DFT results

monoclinic BaBiO3 (space group C2/m) (at 12 GPa) was studied in hybrid DFT (HSE06), where its theoretical E_g (direct) equals 2.155 eV.
C13H10N4Se5 (space group C2) was studied in DFT (LDA) (remark: doubtful: the cells may differ in a second way, such as a distortion that only some of them made, so their differences needn't come from the stated change), where its theoretical E_g (direct) equals 0.748 eV.
Sr3Ga3Ge2TaO14 (space group P321) (+3% biaxial strain in the (0001) plane) was studied in DD-r2SCANH, where its theoretical E_g (direct) equals 6.828 eV.
C6Cl4O2 (space group P21/c) (-0.75% biaxial strain in the (001) plane) was studied in DSH, where its theoretical E_g (direct) equals 4.399 eV.
C₂₀H₁₂N₄S₄ (space group C2/c, No. 15) (at 2 GPa) was studied in r2SCAN+D3(BJ), where its theoretical E_g (direct) equals 1.313 eV.
CsAuHgTe2 (space group Cmme) was studied in hybrid DFT (HSE06), where its theoretical E_g (direct) equals 1.799 eV.
Within hybrid DFT (HSE06), BaSrTe2O8 (space group P-3m1) is found to have a theoretical E_g (direct) of 4.764 eV.
Within GW (G₀W₀@HSE06), AgBiS2 (space group R3m) is found to have a theoretical E_g (direct) of 2.597 eV.
PdF2-type nickel(II) fluoride (spins up-up-down-down) was studied in DD-RSH-CAM, where its theoretical E_g (direct) equals 8.751 eV and its largest atomic spin magnetic moment equals 1.863 μ_B. Experiment gives NiF2 (P42/mnm) a band gap of 9.0 eV. Experiment gives NiF2 (tetragonal, P42/mnm) an ordered moment of 2 μB (for Ni, 23 K).
Within GW (G₀W₀@r2SCAN), Zr₃TiO₈ (space group I-42m, No. 121) (+0.8% biaxial strain in the (001) plane) is found to have a theoretical E_g (direct) of 5.340 eV.
C40 CrSi2 (space group P6222) (+1.5% biaxial strain in the (0001) plane, other dimensions held) was studied in LC-ωPBE, where its theoretical E_g (direct) equals 6.096 eV. Experiment gives unstrained CrSi2 (P6222) a smallest direct gap of 0.67 eV (optical absorption).
Ag₂Co₂TiSe₆ (space group P-31m, No. 162) was studied in hybrid DFT (HSE06), where its theoretical E_g (direct) equals 1.098 eV.
Within DFT (r2SCAN), Ga₅AlP₂As₄ (space group Pmm2, No. 25) (+3.6% shear strain between [010] and [001]) is found to have a theoretical E_g (direct) of 1.411 eV.
C₁₆H₂₀S₂ (space group P-1, No. 2) (at 1 GPa) was studied in HSE06+D3(BJ), where its theoretical E_g (direct) equals 3.290 eV.
RaTiF₆ (space group R-3m, No. 166) was studied in hybrid DFT (HSE06), where its theoretical E_g (direct) equals 6.814 eV.
Within evGW0@PBEsol, Al₂Se₃ (aluminium selenide) (space group Pna2₁, No. 33) (at 6 GPa) is found to have a theoretical E_g (direct) of 1.596 eV. As measured, Al2Se3 (wurtzite, P63mc) at ambient pressure has a band gap of 3.1 eV (298 K).
Within HSE12s, LiZrPtGa (space group F-43m, No. 216) is found to have a theoretical E_g (direct) of 2.273 eV, a m_h* (harmonic average over directions) of 0.637 mₑ and a median optical excitation energy of 3.675 eV.
Within HSEsol, Ca₂SnO₄ (calcium orthostannate) (space group Pbam, No. 55) (-1.5% biaxial strain in the (010) plane) is found to have a theoretical E_g (direct) of 4.604 eV. As measured, unstrained Ca2SnO4 (Pbam) has a band gap of 5.05 eV.
Within hybrid DFT (HSE06), CaAl₂Sb₂ (space group R-3m, No. 166) is found to have a theoretical E_g (direct) of 1.196 eV.
M-niobium(V) oxide (space group I4/mmm, No. 139) (-1% uniaxial strain along [110]) was studied in hybrid DFT (HSE06), where its theoretical E_g (direct) equals 3.377 eV, its E(ε) − E(0) equals 1.310 meV/atom and its uniaxial stress (tension positive) equals -3.043 GPa. Measurements on unstrained Nb2O5 (orthorhombic, Pbam) find a band gap of 3.5 eV.
Rb₂CsRhF₆ (space group Fm-3m, No. 225) was studied in hybrid DFT (HSE06), where its theoretical E_g (direct) equals 4.814 eV.
In₂W₃O₁₂ (indium tungstate) (space group Pbcn, No. 60) (-1.5% biaxial strain in the (001) plane) was studied in DFT (r2SCAN), where its theoretical E_g (direct) equals 5.101 eV.
HgO (mercury(II) oxide) (space group P3₂21, No. 154) (-1% uniaxial strain along [11-20]) was studied in rev-vdW-DF2, where its theoretical E_g (direct) equals 1.194 eV.
Within mBEEF, orthorhombic antiperovskite Sr₃SiO (+2.25% shear strain between [100] and [010]) is found to have a theoretical E_g (direct) of 0.816 eV. In experiments on unstrained Sr3SiO (Pnma), the band gap is 0.84 eV (powder, diffuse reflectance).